Simulation summary

zinc(II) chloride in #58 was studied in DFT (LDA), where its theoretical smallest direct gap equals 3.365 eV.
Within r²SCAN0, LiCa2LaTi4O12 in I4/mmm is found to have a theoretical smallest direct gap of 4.627 eV.
Within DFT (PBE), Nb4CN3 in #164 (biaxial ε∥ = -2.4%, (11-20) plane) is found to have a volume of 10.6 Å³/atom.
fluorite-type SiO2 in Fm-3m was studied in DFT (LDA), where its theoretical smallest direct gap equals 1.798 eV. Experimentally, SiO2 (P42/mnm) has an optical gap of 8.75 eV (single crystal, 290 K, optical absorption threshold).
Within DFT (PBEsol), ordered InGa0.5Al0.5O3 in #8 is found to have a mean electron effective mass of 0.23 m_e.
Within DFT (r2SCAN), Sr2RuNbO6 in #87 (biaxial ε∥ = +0.75%, (001) plane) is found to have a net magnetic moment of 0.10 μB/atom.
Within DFT (PBEsol), mixed-valence perovskite CsAuCl3 (uniaxial strain ∥ [001]: +0.8%) is found to have a theoretical smallest direct gap of 0.606 eV.
Within DFT (PBE), Ni in Fm-3m is found to have a volume of 10.9 Å³/atom. Experimentally, it has a volume of 10.94 Å³/atom (diffraction).